First-principles data

HSE06 gives Si2O3ClF (space group #1) a computed Eg of 7.57 eV.
r2SCANh gives Pb2TiGeO6 (space group P4mm) a computed Eg of 3.02 eV.
HSE06 predicts that BaMoO4 (space group Pnma) (no spin) has a computed Eg of 6.10 eV. As measured, BaMoO4 (scheelite, I41/a) has an optical gap of 4.5 eV (powder, ball-milled 5 h at 500 rpm, crystallite size 24 nm, UV-Vis absorption).
HSE06 gives LuTaO4 (space group #88) a computed Eg of 6.10 eV.
r²SCAN predicts that CdSeO4 (space group #63) has a computed Eg of 2.67 eV.
HSE06 predicts that Re3SiAs6 (space group #139) has a computed Eg of 0.54 eV.
HSE06 gives LiAgAs2S4 (space group P1) a computed Eg of 2.19 eV.
HSE06 predicts that RbLiO (space group #62) has a computed Eg of 3.85 eV.
r2SCAN+rVV10 gives RbAg (space group #225) a computed Eg of 1.21 eV.
r²SCAN gives Ca2AgBiS4 (space group Cmmm) a computed Eg of 1.06 eV.
HSE06 predicts that Hf3Te2S2Br4 (space group #10) has a computed Eg of 1.22 eV.
HSE06 gives SrI2 (space group #12) a computed Eg of 5.03 eV.
PBE predicts that Mn5NiGa3 (space group #12) has a computed Eg of 0.00 eV.
HSE06 predicts that SrLaLuO4 (space group #26) has a computed Eg of 4.62 eV.
r2SCAN+rVV10 gives NbTe2 (space group #166) a computed Eg of 0.00 eV. Measurements on NbTe2 (phase not stated) find a band gap of 0 eV (metallic, no gap).
r²SCAN gives Pt2Al2Sn (space group #194) a computed Eg of 0.00 eV.
r²SCAN predicts that NaSb3O8 (space group #148) has a computed Eg of 1.98 eV.
HSEsol gives Ba3SiTeS4 (space group Pnma) a computed Eg of 3.46 eV.
r²SCAN gives Na2PtH6 (space group #162) a computed Eg of 3.20 eV.
HSE06 predicts that Ruddlesden-Popper Ba2SnO4 has a computed Eg of 4.37 eV.
PBE gives GaCr4S8 (space group #216) a computed Eg of 0.00 eV.
r²SCAN predicts that BaFeCoAs2 (space group #119) has a computed Eg of 0.00 eV.
HSE06 gives ZnIn2SnN4 (space group #121) a computed Eg of 0.80 eV.
HSE06 predicts that Sr2InSbO6 (space group #14) has a computed Eg of 3.56 eV. Measurements on Sr2InSbO6 (P21/c) find an optical gap of 4.0 eV (roughly, leaving aside a weak absorption at lower energies, at room temperature, by diffuse reflectance, on a powder).
r²SCAN predicts that Cs2PbMo2O8 (space group #164) has a computed Eg of 4.06 eV.
HSE06 gives BaPbO3 (space group Imma) a computed Eg of 0.50 eV.
G0W0 with spin-orbit coupling gives BiZnO2I (space group #99) a computed Eg of 3.02 eV.
HSE06 with spin-orbit coupling gives PbBi2Se4 (space group #166) a computed Eg of 0.21 eV. In the lab, it shows a band gap of 0.32 eV.
r²SCAN predicts that SrNi5Ge3 (space group #63) has a computed Eg of 0.00 eV.
r²SCAN predicts that double perovskite Ba2TmNbO6 (remark: 4f levels left out) has a computed Eg of 3.51 eV.
PBE gives AuIrF7 (space group #74) a computed Eg of 0.16 eV.
r²SCAN gives NaMn2AsO6 (space group #146) a computed Eg of 1.06 eV.